Relaxed structures from a DFT study of Y on Ga's site in GaSb (F-43m); neutral, Y relaxed off the site, like an interstitial beside a vacancy

They can include metastable forms, forms that only their symmetry keeps from distorting, and reference structures, such as a clean host or a free molecule. Many lattices were held, and may come from another functional.

A supercell with the defect (31 Ga, 32 Sb and 1 Y atoms), relaxed in r2SCAN:
64
Lattice="0 12.2716 0 -12.2716 0 0 0 0 12.2716" pbc="T T T"
Ga -6.142 0.024 0.024
Ga -3.076 3.107 0.01
Ga -12.246 6.13 0.025
Ga -9.164 9.192 0.008
Ga -9.3 2.971 0.108
Ga -3.142 9.129 0.21
Sb -10.96 1.312 1.312
Sb -4.588 1.547 1.547
Sb -7.707 4.565 1.529
Sb -10.724 7.684 1.548
Sb -1.504 4.591 1.558
Sb -4.699 7.575 1.583
Sb -7.684 10.765 1.556
Sb -1.498 10.771 1.628
Ga -9.299 0.109 2.972
Ga -12.164 2.972 2.972
Ga -3.078 0.008 3.106
Ga -6.145 3.07 3.069
Ga -9.203 6.126 3.07
Ga -3.05 6.118 3.081
Ga -12.263 9.193 3.108
Ga -6.156 9.224 3.081
Sb -7.707 1.532 4.566
Sb -1.505 1.556 4.588
Sb -10.743 4.564 4.565
Sb -4.602 4.601 4.602
Sb -7.67 7.668 4.602
Sb -1.537 7.672 4.616
Sb -4.602 10.738 4.615
Sb -10.715 10.767 4.588
Ga -12.248 0.024 6.129
Ga -9.204 3.07 6.128
Ga -3.048 3.08 6.118
Ga -6.137 6.134 6.135
Ga -0.023 6.079 6.079
Ga -9.192 9.222 6.116
Ga -6.193 12.252 6.08
Ga -3.069 9.206 6.155
Sb -4.698 1.583 7.576
Sb -10.69 7.574 7.574
Sb -10.726 1.546 7.684
Sb -7.67 4.601 7.669
Sb -1.535 4.615 7.673
Sb -4.601 7.67 7.671
Sb -7.656 10.736 7.67
Sb -1.514 10.757 7.686
Ga -3.141 0.21 9.131
Ga -12.061 9.129 9.131
Ga -9.166 0.007 9.193
Ga -12.262 3.107 9.196
Ga -6.155 3.08 9.225
Ga -9.191 6.117 9.221
Ga -3.067 6.154 9.206
Ga -6.117 9.205 9.204
Sb -4.6 4.615 10.738
Sb -7.655 7.67 10.735
Sb -7.685 1.554 10.766
Sb -1.497 1.626 10.775
Sb -10.713 4.59 10.768
Sb -1.513 7.684 10.759
Sb -10.643 10.772 10.774
Sb -4.586 10.757 10.758
Y -1.311 10.959 10.961
Ga -6.193 6.079 12.251

A supercell with the defect (107 Ga, 108 Sb and 1 Y atoms), relaxed in r2SCAN:
216
Lattice="0 18.4074 0 -18.4074 0 0 0 0 18.4074" pbc="T T T"
Ga -12.287 0.002 0.001
Ga -6.127 0.028 0.027
Ga -9.209 3.071 0.01
Ga -3.084 3.117 0.003
Ga -18.405 6.12 0.001
Ga -12.288 6.119 0.008
Ga -6.15 6.152 0.003
Ga -15.337 9.198 0.01
Ga -9.219 9.188 0.005
Ga -3.061 9.2 0.006
Ga -18.379 12.28 0.027
Ga -12.255 12.258 0.003
Ga -15.29 15.324 0.003
Ga -9.208 15.347 0.006
Ga -15.423 2.984 0.106
Ga -3.14 15.267 0.213
Sb -17.076 1.332 1.332
Sb -10.748 1.536 1.537
Sb -4.583 1.548 1.549
Sb -13.826 4.581 1.527
Sb -7.67 4.604 1.538
Sb -16.871 7.659 1.537
Sb -10.751 7.657 1.537
Sb -4.599 7.667 1.537
Sb -13.803 10.738 1.538
Sb -7.692 10.716 1.545
Sb -1.527 10.737 1.537
Sb -16.859 13.825 1.549
Sb -10.74 13.809 1.537
Sb -7.671 16.881 1.537
Sb -1.507 4.585 1.557
Sb -4.692 13.716 1.603
Sb -13.822 16.9 1.557
Sb -1.502 16.905 1.635
Ga -15.423 0.107 2.984
Ga -18.3 2.984 2.984
Ga -9.209 0.011 3.07
Ga -3.084 0.003 3.116
Ga -12.285 3.073 3.072
Ga -6.131 3.075 3.074
Ga -15.334 6.122 3.072
Ga -9.207 6.135 3.071
Ga -3.052 6.129 3.062
Ga -18.397 9.198 3.07
Ga -12.273 9.2 3.071
Ga -6.133 9.197 3.071
Ga -3.05 12.246 3.099
Ga -15.333 12.276 3.074
Ga -9.211 12.274 3.071
Ga -18.404 15.324 3.116
Ga -12.279 15.355 3.062
Ga -6.161 15.357 3.099
Sb -13.826 1.526 4.582
Sb -7.67 1.537 4.605
Sb -1.507 1.556 4.586
Sb -16.881 4.581 4.582
Sb -10.74 4.601 4.602
Sb -4.593 4.605 4.605
Sb -13.806 7.667 4.602
Sb -7.671 7.668 4.604
Sb -1.532 7.669 4.603
Sb -16.87 10.738 4.605
Sb -10.74 10.736 4.604
Sb -4.605 10.725 4.616
Sb -13.803 13.814 4.605
Sb -7.683 13.802 4.616
Sb -1.532 13.79 4.631
Sb -16.852 16.9 4.586
Sb -10.739 16.876 4.603
Sb -4.617 16.876 4.631
Ga -18.405 0.002 6.119
Ga -12.288 0.009 6.118
Ga -15.334 3.073 6.122
Ga -9.207 3.071 6.134
Ga -3.052 3.063 6.128
Ga -18.398 6.119 6.118
Ga -12.271 6.137 6.136
Ga -6.133 6.134 6.133
Ga -15.336 9.2 6.134
Ga -9.203 9.204 6.136
Ga -3.062 9.198 6.142
Ga -12.273 12.274 6.133
Ga -6.136 12.271 6.14
Ga -9.21 15.345 6.142
Ga -3.066 15.342 6.147
Ga -15.345 15.355 6.128
Ga -6.15 0.004 6.151
Ga -18.404 12.258 6.151
Sb -16.871 1.536 7.66
Sb -10.751 1.536 7.658
Sb -4.599 1.537 7.668
Sb -13.806 4.601 7.668
Sb -7.671 4.603 7.668
Sb -1.532 4.603 7.67
Sb -16.871 7.657 7.658
Sb -10.737 7.67 7.671
Sb -4.603 7.669 7.67
Sb -13.804 10.736 7.668
Sb -7.67 10.737 7.673
Sb -1.534 10.733 7.682
Sb -16.871 13.809 7.668
Sb -10.738 13.804 7.67
Sb -4.602 13.805 7.673
Sb -13.805 16.876 7.67
Sb -7.674 16.873 7.682
Sb -1.527 16.88 7.669
Ga -15.337 0.011 9.198
Ga -9.219 0.006 9.188
Ga -3.061 0.006 9.199
Ga -18.397 3.071 9.198
Ga -12.273 3.071 9.2
Ga -6.133 3.071 9.196
Ga -15.336 6.135 9.2
Ga -9.203 6.137 9.204
Ga -3.062 6.143 9.197
Ga -18.401 9.188 9.188
Ga -12.27 9.204 9.204
Ga -6.134 9.204 9.204
Ga -15.336 12.274 9.196
Ga -9.203 12.274 9.204
Ga -3.068 12.277 9.208
Ga -18.401 15.347 9.199
Ga -12.264 15.345 9.197
Ga -6.131 15.339 9.208
Sb -13.803 1.537 10.738
Sb -7.692 1.544 10.717
Sb -1.527 1.536 10.738
Sb -16.87 4.604 10.738
Sb -10.74 4.603 10.737
Sb -4.605 4.615 10.725
Sb -13.804 7.668 10.737
Sb -7.67 7.672 10.738
Sb -1.534 7.681 10.734
Sb -16.864 10.716 10.717
Sb -10.735 10.737 10.738
Sb -4.6 10.739 10.74
Sb -13.793 13.802 10.725
Sb -7.668 13.807 10.74
Sb -1.53 13.816 10.739
Sb -16.871 16.881 10.738
Sb -10.727 16.873 10.734
Sb -4.591 16.878 10.739
Ga -3.05 3.1 12.246
Ga -0.014 12.23 12.229
Ga -15.307 15.357 12.246
Ga -6.178 18.393 12.229
Ga -18.379 0.028 12.28
Ga -12.255 0.004 12.257
Ga -15.333 3.075 12.275
Ga -9.211 3.071 12.273
Ga -12.273 6.134 12.273
Ga -6.136 6.141 12.271
Ga -18.404 6.152 12.257
Ga -15.336 9.197 12.273
Ga -9.203 9.204 12.273
Ga -3.068 9.209 12.276
Ga -12.267 12.271 12.271
Ga -6.139 12.268 12.267
Ga -9.199 15.339 12.276
Ga -3.067 15.34 12.284
Sb -4.692 1.602 13.716
Sb -16.805 13.716 13.716
Sb -16.859 1.548 13.826
Sb -10.74 1.537 13.81
Sb -13.803 4.605 13.815
Sb -7.683 4.615 13.803
Sb -1.532 4.631 13.791
Sb -16.871 7.667 13.81
Sb -10.738 7.669 13.805
Sb -4.602 7.672 13.806
Sb -13.793 10.725 13.803
Sb -7.668 10.739 13.808
Sb -1.53 10.739 13.817
Sb -10.735 13.805 13.806
Sb -4.602 13.805 13.806
Sb -13.777 16.876 13.791
Sb -7.669 16.878 13.817
Sb -1.517 16.89 13.823
Ga -15.29 0.003 15.323
Ga -9.208 0.006 15.346
Ga -3.14 0.214 15.266
Ga -18.404 3.117 15.323
Ga -9.21 6.143 15.344
Ga -3.066 6.147 15.341
Ga -18.401 9.2 15.346
Ga -12.264 9.198 15.344
Ga -6.131 9.209 15.338
Ga -9.199 12.277 15.338
Ga -3.067 12.285 15.339
Ga -18.193 15.267 15.266
Ga -12.26 15.342 15.341
Ga -6.123 15.34 15.339
Ga -12.279 3.063 15.354
Ga -6.161 3.1 15.356
Ga -15.345 6.129 15.354
Ga -15.307 12.246 15.356
Sb -7.671 1.536 16.882
Sb -13.822 1.556 16.901
Sb -1.502 1.634 16.906
Sb -16.852 4.585 16.901
Sb -10.739 4.603 16.877
Sb -4.617 4.631 16.877
Sb -13.805 7.669 16.877
Sb -7.674 7.681 16.874
Sb -1.527 7.669 16.881
Sb -16.871 10.737 16.882
Sb -10.727 10.733 16.874
Sb -4.591 10.739 16.878
Sb -13.777 13.79 16.877
Sb -7.669 13.816 16.878
Sb -1.517 13.822 16.891
Sb -16.773 16.905 16.906
Sb -10.739 16.88 16.881
Sb -4.585 16.89 16.891
Y -1.302 17.106 17.105
Ga -6.178 12.23 18.392

A supercell with the defect (31 Ga, 32 Sb and 1 Y atoms), relaxed in HSE06 with r2SCAN's correction to the forces for the k-mesh:
64
Lattice="0 12.2056 0 -12.2056 0 0 0 0 12.2056" pbc="T T T"
Ga -6.103 0.024 0.025
Ga -3.063 3.098 0.017
Ga -12.181 6.103 0.025
Ga -9.108 9.143 0.017
Ga -9.247 2.959 0.109
Ga -3.124 9.081 0.212
Sb -10.897 1.309 1.308
Sb -4.562 1.541 1.541
Sb -7.662 4.544 1.525
Sb -10.665 7.644 1.541
Sb -1.494 4.571 1.552
Sb -4.668 7.537 1.583
Sb -7.634 10.712 1.552
Sb -1.504 10.702 1.639
Ga -9.247 0.109 2.959
Ga -12.097 2.959 2.959
Ga -3.063 0.017 3.098
Ga -6.11 3.056 3.056
Ga -9.15 6.096 3.056
Ga -3.028 6.089 3.071
Ga -12.189 9.143 3.098
Ga -6.117 9.178 3.071
Sb -7.662 1.525 4.543
Sb -10.68 4.544 4.543
Sb -1.494 1.552 4.571
Sb -4.575 4.58 4.579
Sb -7.626 7.631 4.579
Sb -1.522 7.634 4.599
Sb -10.653 10.712 4.571
Sb -4.572 10.684 4.599
Ga -12.181 0.024 6.103
Ga -9.15 3.056 6.096
Ga -3.028 3.071 6.089
Ga -6.103 6.103 6.103
Ga -0.013 6.051 6.052
Ga -9.135 9.178 6.089
Ga -3.046 9.16 6.13
Ga -6.155 12.193 6.052
Sb -4.668 1.583 7.537
Sb -10.622 7.537 7.537
Sb -10.665 1.541 7.643
Sb -7.626 4.58 7.63
Sb -1.522 4.6 7.633
Sb -4.574 7.632 7.631
Sb -7.606 10.684 7.633
Sb -1.501 10.704 7.658
Ga -9.108 0.017 9.143
Ga -3.124 0.212 9.082
Ga -12.189 3.098 9.143
Ga -11.994 9.081 9.082
Ga -6.117 3.071 9.178
Ga -9.135 6.089 9.178
Ga -3.046 6.13 9.16
Ga -6.076 9.16 9.16
Sb -7.634 1.552 10.712
Sb -1.504 1.639 10.701
Sb -10.653 4.571 10.712
Sb -4.572 4.6 10.683
Sb -7.606 7.634 10.683
Sb -1.501 7.659 10.704
Sb -10.567 10.702 10.701
Sb -4.547 10.704 10.704
Y -1.27 10.936 10.936
Ga -6.155 6.051 12.193

A supercell with the defect (31 Ga, 32 Sb and 1 Y atoms), relaxed in PBEsol with r2SCAN's correction to the forces for the k-mesh:
64
Lattice="0 12.2541 0 -12.2541 0 0 0 0 12.2541" pbc="T T T"
Ga -6.128 0.03 0.03
Ga -3.049 3.092 0.011
Ga -12.225 6.128 0.028
Ga -9.159 9.201 0.007
Ga -9.297 2.955 0.127
Ga -3.103 9.151 0.255
Sb -10.983 1.269 1.288
Sb -4.57 1.547 1.549
Sb -7.699 4.559 1.535
Sb -10.708 7.687 1.547
Sb -1.493 4.587 1.561
Sb -4.683 7.571 1.588
Sb -7.67 10.758 1.56
Sb -1.377 10.873 1.554
Ga -9.293 0.112 2.968
Ga -12.143 2.958 2.964
Ga -3.038 0.006 3.083
Ga -6.13 3.065 3.068
Ga -9.194 6.126 3.069
Ga -3.036 6.114 3.083
Ga -12.246 9.216 3.086
Ga -6.142 9.217 3.082
Sb -7.697 1.534 4.56
Sb -1.5 1.562 4.589
Sb -10.726 4.556 4.557
Sb -4.592 4.599 4.597
Sb -7.656 7.661 4.598
Sb -1.523 7.68 4.602
Sb -4.577 10.733 4.6
Sb -10.69 10.756 4.591
Ga -12.227 0.029 6.126
Ga -9.194 3.063 6.129
Ga -3.034 3.091 6.116
Ga -6.129 6.124 6.128
Ga -0.021 6.075 6.074
Ga -9.163 9.219 6.117
Ga -3.064 9.193 6.145
Ga -6.178 12.236 6.074
Sb -4.688 1.601 7.565
Sb -10.654 7.564 7.565
Sb -10.712 1.544 7.688
Sb -7.658 4.596 7.663
Sb -1.526 4.613 7.682
Sb -4.594 7.66 7.66
Sb -7.64 10.729 7.679
Sb -1.515 10.743 7.669
Ga -3.126 0.237 9.133
Ga -12.021 9.126 9.128
Ga -6.148 3.08 9.224
Ga -0.002 3.084 9.212
Ga -9.175 6.104 9.223
Ga -3.063 6.153 9.202
Ga -6.099 9.193 9.201
Ga -9.171 12.251 9.209
Sb -4.581 4.605 10.729
Sb -7.646 7.671 10.724
Sb -1.509 7.68 10.748
Sb -4.573 10.746 10.749
Sb -7.678 1.556 10.761
Sb -1.433 1.565 10.835
Sb -10.697 4.577 10.763
Sb -10.687 10.813 10.83
Y -1.389 10.864 10.847
Ga -6.181 6.073 12.235
